## C$_6$Ge$_5$Pb (P3m1, No. 156)
GFN1-xTB (tight binding) results
calculated smallest direct gap: 1.846 eV

## cobalt germanide CoGe$_2$ (Cmce, No. 64), +1% biaxial strain in the (001) plane, other dimensions held
PET-MAD-S 1.6 (machine-learned potential) results
energy relative to the unstrained cell: 2.469 meV/atom
mean in-plane stress, positive in tension: 2.780 GPa

## hafnium zirconium titanium nitride Hf$_3$ZrTi$_2$N$_6$ (P$\bar{1}$, No. 2)
LDA results
remark: doubtful: it includes the strain energy of another functional's geometry
energy of formation: -2.16 eV/atom

## molybdenum manganese selenide Mo$_6$MnSe$_8$ (R$\bar{3}$, No. 148)
GGA-PBE results
calculated band gap: 0.00 eV

## As$_2$BGa (R3m, No. 160)
GGA-PBE results
remark: without LO-TO splitting
top optical phonon: 624 cm-1

## titanium molybdenum aluminum carbide Ti$_2$MoAlC$_2$ (P6$_3$mc, No. 186)
r²SCAN results
energy of formation: -0.75 eV/atom

## CoGePt$_3$Si$_3$ (Pm, No. 6)
GGA-PBE results
lattice constant a: 5.508 Å
lattice constant b: 3.562 Å
lattice constant c: 6.011 Å
density: 11.28 g/cm³
mean distance to the nearest neighbour: 2.403 Å
β of the conventional cell: 90.69 °

## LiGaS2 (P21), +2.4% uniaxial strain along [100]
PET-OMAD-S (machine-learned potential) results
energy relative to the unstrained cell: 2.007 meV/atom
uniaxial stress, positive in tension: 1.333 GPa

## cubic O$_3$SrZr (Pm$\bar{3}$m, No. 221)
GGA-PBE results
volume: 14.6 Å³/atom
experimental value: O3SrZr (Pnma): volume = 13.79 Å³/atom (diffraction)

## AlAsBN (P$\bar{6}$m2, No. 187), +1% uniaxial strain along [11-20]
PBE+D3(BJ) results
volume: 15.0 Å³/atom

## GaAlCO (P3m1)
PBE+D3(BJ) results
density of states within about 0.2 eV of the Fermi level: 0.078 states/eV per atom

## strontium iodide SrI$_2$ (Fm$\bar{3}$m, No. 225), +3% biaxial strain in the (001) plane
r²SCAN results
density: 4.146 g/cm³
mean distance to the nearest neighbour: 3.542 Å
shortest distance from I to its first shell of neighbours: 3.542 Å
longest distance from I to its first shell of neighbours: 3.542 Å
strain normal to the (001) plane: -0.928 %
experimental value: unstrained SrI2 (Pbca): density = 4549 kg/m³ (298 K)

## K4ZnP2 (R-3m), +1% biaxial strain in the (0001) plane
HSE06@PBE results
calculated band gap: 1.64 eV

## Cd$_3$S$_3$SeZn (Pm, No. 6), +2.25% uniaxial strain along [010]
Stillinger-Weber (force field) results
energy relative to the unstrained cell: 3.831 meV/atom
uniaxial stress, positive in tension: 2.211 GPa

## beta-Sn3N4 (P63/m)
GGA-PBE results
lowest optical phonon at the zone centre (negative if imaginary): 56.15 cm⁻¹

## AlAsGaSb (P3m1, No. 156)
LDA results
volume: 25.6 Å³/atom

## RuO4 (P-43n)
r2SCAN+D3(BJ) results
volume: 14.5 Å³/atom

## strontium yttrium tantalum fluoride Sr$_2$YTaF$_{12}$ (C222, No. 21)
PBE0@PBE results
calculated band gap: 7.94 eV

## intermetallic FePdPt$_2$ (P4/mmm, No. 123), on the lattice of FePdNi2
revTPSS results
remark: doubtful
mean Fermi velocity: 3.475 10⁵ m/s

## TiHfCN (P4/mmm), +0.8% uniaxial strain along [001]
PET-OMAD-S (machine-learned potential) results
remark: without LO-TO splitting
top optical phonon: 629 cm-1

## intermetallic LaSm (R$\bar{3}$m, No. 166)
MACE-MPA-0 (machine-learned potential) results
remark: without LO-TO splitting
top optical phonon: 68 cm-1

## Al$_3$As$_3$In$_2$P$_2$ (R3m, No. 160), at 8 GPa
r²SCAN results
remark: without LO-TO splitting
top optical phonon: 476 cm-1

## indium gallium aluminum nitride InGaAlN$_3$ (P3m1, No. 156), +1.5% biaxial strain in the (11-20) plane
GGA-PBE results
static permittivity: 70.5

## CsKCl2 (Cmcm), on the lattice of CsAgCl2
SCAN results
hole mass (harmonic mean over directions): 1.915 m_e

## Mo$_2$SSe$_2$Te (P3m1, No. 156), -0.8% biaxial strain in the (0001) plane
PBE+D3(BJ) results
lowest optical phonon at the zone centre (negative if imaginary): 31.71 cm⁻¹

## CdHgBr4, sheet, on the lattice of CdHgCl4
GGA-PBE results
calculated smallest direct gap: 2.176 eV

## Al$_3$Ga$_3$N$_5$P (P3m1, No. 156)
HSE results
calculated band gap: 0.00 eV

## SrTi2SnO6 (Fm-3m)
TPSS results
calculated smallest direct gap: 1.548 eV

## Au$_2$In$_2$S$_3$Se (C2, No. 5)
PET-MAD-S 1.6 (machine-learned potential) results
shear modulus (Hill average): 12.36 GPa
Young's modulus (Hill average): 31.45 GPa
Poisson's ratio (Hill average): 0.272
longitudinal speed of sound in a polycrystal: 2.447 km/s
transverse speed of sound in a polycrystal: 1.369 km/s
elastic Debye temperature: 154.9 K

## rhodium vanadium germanide Rh$_4$V$_3$Ge$_6$ (I4/mmm, No. 139)
GGA-PBE results
energy of formation: -0.14 eV/atom

## 3C-CSi, +1.5% biaxial strain in the (001) plane
PBEsol+D3 results
remark: without LO-TO splitting
top optical phonon: 797 cm-1
experimental value: unstrained CSi (3C (zinc blende), F-43m): highest zone-centre phonon = 797.5 cm⁻¹ (292 K, FTIR reflectance)

## wurtzite GaN (P63mc), -1.2% biaxial strain in the (11-20) plane
PET-MAD-S 1.6+D3(BJ) (machine-learned potential) results
energy relative to the unstrained cell: 3.933 meV/atom
mean in-plane stress, positive in tension: -4.719 GPa